DFT results

HSE06, corrected for spin-orbit coupling run on rhombohedral Sb2Te3 in R-3m finished: calculated band-gap energy = 0.35 eV [observed: band gap = 0.3 eV (tetradymite, 298 K)]
optB86b-vdW run on marcasite-type osmium diphosphide in Pnnm, no. 58 finished: calculated band-gap energy = 0.77 eV [observed: optical gap = 1.2 eV (at 300 K, by optical reflectance, on a polycrystal)]